Computed values

With DFT (PBE), we obtain for monoclinic Ga₃InN₄ [Cm] a mean atomic volume of 12.8 Å3/atom.
With DFT (PBEsol), we obtain for trigonal YbGeP₂ [P3m1] (under 4 GPa) a mean atomic volume of 19.2 Å3/atom.
Calculations on MnCrO3 [R3] with DFT (PBE) yield a mean atomic volume of 9.8 Å3/atom.
Calculations on NiAs-type CrTe [P6₃/mmc] (uniaxial strain ∥ [112̄0]: -1%) with r2SCAN meta-GGA yield a mean atomic volume of 23.7 Å3/atom. When unstrained CrTe (P63/mmc) is measured, the volume is 21.31 Å³/atom (diffraction).
With DFT (PBEsol), we obtain for cubic ThO₂ [Fm3̄m] a mean atomic volume of 14.3 Å3/atom. In the lab, it shows a volume of 14.57 Å³/atom (diffraction).
Calculations on tetragonal InAlP₂ [P4̄m2] with PET-MAD-S 1.6 (machine-learned potential) yield a mean atomic volume of 23.0 Å3/atom.
Calculations on monoclinic SnGe₃Se₄ [C2/m] ((001) biaxial strain, ε = +0.5%) with WC yield a mean atomic volume of 23.6 Å3/atom.
With PET-MAD-S 1.6 (machine-learned potential), we obtain for Li2AuBi [F-43m] a mean atomic volume of 19.1 Å3/atom. In experiments on it, the volume is 18.38 Å³/atom (diffraction).
With DFT (PBE), we obtain for monoclinic AuRuV₂O₇ [C2] a mean atomic volume of 13.2 Å3/atom.
With DFT (PBEsol), we obtain for Li2TaNbO6 [R-3] (+1.6% biaxial strain in the (0001) plane) a mean atomic volume of 10.8 Å3/atom.
With DFT (PBEsol), we obtain for monoclinic RuPt₂NiGe₄ [Pm] (uniaxial strain ∥ [010]: -3%) a mean atomic volume of 15.1 Å3/atom.
Calculations on hexagonal InAlN₂ [P6̄m2] with DFT (PBEsol) yield a mean atomic volume of 12.6 Å3/atom.
With SevenNet-l3i5+D3(BJ) (machine-learned potential), we obtain for hexagonal WSeTe [P6̄m2] a mean atomic volume of 22.1 Å3/atom.
With Stillinger-Weber (force field), we obtain for orthorhombic Hg₅SeTe₄ [Imm2] a mean atomic volume of 32.5 Å3/atom.
Calculations on pyrochlore-type La₂Zr₂O₇ (uniaxial strain ∥ [001]: +3%) with DFT (PBE) yield a mean atomic volume of 14.8 Å3/atom. As measured, unstrained La2Zr2O7 (Fd-3m) has a volume of 14.35 Å³/atom (diffraction).
Calculations on tetragonal LaBiAl₂O₆ [I4̄2m] (uniaxial strain ∥ [100]: -0.75%) with r2SCAN meta-GGA yield a mean atomic volume of 10.8 Å3/atom.
Calculations on triclinic Li₄AlGa₃O₈ [P1] with PET-OMAD-S+D3(BJ) (machine-learned potential) yield a mean atomic volume of 10.3 Å3/atom.
Calculations on trigonal GaGe₂InTe₅ [P3m1] with DFT-LDA yield a mean atomic volume of 26.1 Å3/atom.
Calculations on hexagonal ZrCl₃ [P6₃/mcm] with rev-vdW-DF2 yield a mean atomic volume of 26.4 Å3/atom. Experimentally, ZrCl3 (C2/m) has a volume of 40.84 Å³/atom (diffraction).
With CHGNet 0.3.0 (machine-learned potential), we obtain for tetragonal Mo₂Co₂Ni [I4/mmm] a mean atomic volume of 12.8 Å3/atom.
Calculations on rhombohedral AlSb [R3̄m] (under 2 GPa) with r2SCAN meta-GGA yield a mean atomic volume of 21.9 Å3/atom. In the lab, AlSb (F-43m) at ambient pressure shows a volume of 28.86 Å³/atom (diffraction).
Calculations on orthorhombic Mo₃ReS₈ [Pmm2] ((010) biaxial strain, ε = -3%) with GFN1-xTB (tight binding) (remark: doubtful: it relaxed to a cell whose proportions differ from the given one's by over 8%) yield a mean atomic volume of 16.8 Å3/atom.
With DFT-LDA, we obtain for cubic Cd₄Te₃Se [P4̄3m] ((111) biaxial strain, ε = +3%) a mean atomic volume of 32.7 Å3/atom.
Calculations on rhombohedral InGaS₂ [R3m] with PBE+D4 yield a mean atomic volume of 23.5 Å3/atom.
With DFT (PBEsol), we obtain for orthorhombic ScZrGa₂ [Pmmm] ((001) biaxial strain, ε = -1%) a mean atomic volume of 17.9 Å3/atom.
With DFT (PBEsol), we obtain for tetragonal Ag₂ZnO₄ [I4₁/a] a mean atomic volume of 11.4 Å3/atom.
With rVV10, we obtain for trigonal GeBiSb₃S₇ [P3m1] (under 1 GPa) a mean atomic volume of 24.2 Å3/atom.
With DFT-LDA, we obtain for fluorite-type CoSi₂ (uniaxial strain ∥ [111]: +2%) a mean atomic volume of 12.4 Å3/atom. As measured, unstrained CoSi2 (Fm-3m) has a volume of 12.87 Å³/atom (diffraction).
With CHGNet 0.3.0 (machine-learned potential), we obtain for HfVTiO6 [P3m1] (at 10 GPa) a mean atomic volume of 9.5 Å3/atom.
Calculations on SiGe [R-3m] (+2% biaxial strain in the (0001) plane) with MS2 yield a mean atomic volume of 22.1 Å3/atom.
With rigid-ion Morse (force field), we obtain for BaSrTi2O6 [Fm-3m] (+4.5% biaxial strain in the (001) plane) a mean atomic volume of 13.1 Å3/atom.
With DFT (PBEsol), we obtain for hexagonal MnRuAs [P6̄2m] a mean atomic volume of 14.2 Å3/atom. When MnRuAs (P-62m) is measured, the volume is 14.76 Å³/atom (diffraction).